Computed values

| compound | symmetry | case | experiment | functional | remark | result |
|---|---|---|---|---|---|---|
| ordered Sn<sub>0.5</sub>Si<sub>0.5</sub>O<sub>2</sub> | I-4 | point defect F<sub>O</sub>, with 12.5% fluorine | - | PBEsol | - | lattice constant a 5.277 Å; lattice constant c 8.467 Å; mean distance from the doped site to its nearest neighbour 1.624 Å; change in volume per atom 8.520 % |
| anatase HfO2 | I41/amd | neutral Hf vacancy, 30-atom cell | undoped HfO2 (P21/c): band gap = 5.9 eV | HSE06@PBE | - | computed widest gap near the Fermi level 3.784 eV; computed gap between filled and empty levels 1.965 eV; net spin moment of the cell 4 μB; largest spin moment on one atom 0.397 μB |
| 3R-gallium monoselenide | - | 2D sheet, 1 monolayer | GaSe (phase not stated): electron affinity = 3.35 eV | rev-vdW-DF2 | - | electron affinity 4.1 eV |
| CuCdSe<sub>2</sub>(11-20) | R3m | 8.0 Å thick film | - | MACE-MPA-0 (machine-learned potential) | - | surface energy 0.2 J/m2 |
| ZnMg<sub>2</sub>O<sub>3</sub> | C2/m | - | - | PBEsol | - | volume 9 Å³/atom |
| NbO<sub>2</sub> (niobium(IV) oxide) | P6<sub>3</sub>/mmc | 2D sheet, 1 monolayer | - | r2SCAN | - | density of states within about 0.2 eV of the Fermi level 0.750 states/eV per atom |
| CoMn | Pm-3m | - | - | r2SCAN | - | density of states within about 0.4 eV of the Fermi level 0.760 states/eV per atom; spin polarisation near the Fermi level 69.00 %; largest spin moment on one atom 3.095 μB |
| TlGaSeTe | R3m | sheet, 1 layer | - | SCAN | doubtful | ionization energy 5.2 eV |